{"formula": "rock-salt HfN", "sg": "Fm-3m", "lab value": "volume = 11.53 Å³/atom (diffraction)", "xc": "rev-vdW-DF2", "volume per atom [Å³/atom]": 11}
{"formula": "LaYFe2CSi2", "sg": "Cm", "case": "+1.2% uniaxial strain along [010]", "xc": "SevenNet-0 (machine-learned potential)", "volume per atom [Å³/atom]": 17}
{"formula": "tetragonal WPd7 intermetallic", "sg": "I4/mmm", "case": "at 6 GPa", "xc": "EAM (force field)", "volume per atom [Å³/atom]": 15}
{"formula": "cubic IrTi7 intermetallic", "sg": "Fm-3m", "xc": "r2SCAN", "volume per atom [Å³/atom]": 17}
{"formula": "orthorhombic Ta3Co4Cu intermetallic", "sg": "Pmmm", "xc": "PBEsol", "volume per atom [Å³/atom]": 13}
{"formula": "SiGe4", "sg": "R-3m", "xc": "Tersoff (force field)", "volume per atom [Å³/atom]": 22}
{"formula": "trigonal MnPdPtO6 (manganese palladium platinum oxide)", "sg": "P-31m", "xc": "rev-vdW-DF2", "remark": "not the ground state", "volume per atom [Å³/atom]": 11}
{"formula": "WRu3CoSi5", "sg": "P4mm", "case": "-2.4% biaxial strain in the (001) plane", "xc": "HSE06", "volume per atom [Å³/atom]": 12}
{"formula": "pyrite-type GeN2", "case": "-1% uniaxial strain along [111]", "xc": "r2SCAN", "volume per atom [Å³/atom]": 8}
{"formula": "hexagonal Pd2Sn3 intermetallic", "sg": "P63/mmc", "case": "-1.5% biaxial strain in the (10-10) plane", "xc": "r²SCAN+D3(BJ)", "volume per atom [Å³/atom]": 21}
{"formula": "triclinic MgIn2SnAs4 (magnesium indium tin arsenide)", "sg": "P1", "xc": "PBEsol", "volume per atom [Å³/atom]": 28}
{"formula": "dry ice (carbon dioxide)", "lab value": "volume = 14.82 Å³/atom (150 K, diffraction)", "xc": "SCAN+rVV10", "volume per atom [Å³/atom]": 13}
{"formula": "cubic Y3HfO (yttrium hafnium oxide)", "sg": "Pm-3m", "xc": "LDA", "volume per atom [Å³/atom]": 21}
{"formula": "BaHgSi", "sg": "P63/mmc", "xc": "rMS-RPBEl", "volume per atom [Å³/atom]": 30}
{"formula": "triclinic InAu3O6 (indium gold oxide)", "sg": "P-1", "xc": "SCAN+rVV10", "volume per atom [Å³/atom]": 13}
{"formula": "orthorhombic Lu3Si7 (lutetium silicide)", "sg": "Cmmm", "xc": "PBEsol", "volume per atom [Å³/atom]": 17}
{"formula": "monoclinic Cu3Ag3Sn2Sb2 (copper silver tin antimonide)", "sg": "Pm", "xc": "r2SCAN", "volume per atom [Å³/atom]": 20}
{"formula": "monoclinic In4AlN3As2", "sg": "Cm", "case": "+2% uniaxial strain along [010]", "xc": "r2SCAN", "volume per atom [Å³/atom]": 19}
{"formula": "monoclinic C10H24P2O4", "sg": "C2/m", "xc": "rVV10", "volume per atom [Å³/atom]": 9}
{"formula": "InGa6As6Sb", "sg": "R3m", "case": "at 2 GPa", "xc": "GFN1-xTB (tight binding)", "volume per atom [Å³/atom]": 24}
{"formula": "orthorhombic Ag9Au intermetallic", "sg": "Pmmm", "xc": "PBEsol", "volume per atom [Å³/atom]": 17}
{"formula": "hexagonal Ti3Zr3VBi2 intermetallic", "sg": "P-62m", "xc": "r²SCAN+SOC", "volume per atom [Å³/atom]": 21}
{"formula": "tetragonal CBrN", "sg": "P4/nmm", "case": "at 1.5 GPa", "xc": "HSE06+D3", "volume per atom [Å³/atom]": 21}
{"formula": "tetragonal Zr4MoN4 (zirconium molybdenum nitride)", "sg": "I4/m", "xc": "PBEsol", "volume per atom [Å³/atom]": 12}
{"formula": "trigonal Nb2Ni3Si4 (niobium nickel silicide)", "sg": "P-3m1", "xc": "OFR2", "volume per atom [Å³/atom]": 14}
{"formula": "monoclinic Cu2In2S3Te", "sg": "C2", "case": "at 3 GPa", "xc": "HSE06", "volume per atom [Å³/atom]": 23}
{"formula": "tetragonal Zr2TiGa3 intermetallic", "sg": "P4/mmm", "xc": "PBEsol", "volume per atom [Å³/atom]": 17}
{"formula": "cubic Rn", "sg": "Im-3m", "case": "at 3 GPa", "xc": "rVV10", "volume per atom [Å³/atom]": 48}
{"formula": "tetragonal AuGaSe2 (gold gallium selenide)", "sg": "P42/m", "xc": "PBEsol", "volume per atom [Å³/atom]": 29}
{"formula": "orthorhombic carbon ditelluride (CTe2)", "sg": "Cmce", "case": "at 3 GPa", "xc": "LDA", "volume per atom [Å³/atom]": 23}
{"formula": "orthorhombic Sc3InGaN5 (scandium indium gallium nitride)", "sg": "Imm2", "xc": "HSE06", "volume per atom [Å³/atom]": 11}
{"formula": "tetragonal CoCuAl2 intermetallic", "sg": "I4/mmm", "case": "+1% uniaxial strain along [110]", "xc": "PET-OMAD-S (machine-learned potential)", "volume per atom [Å³/atom]": 12}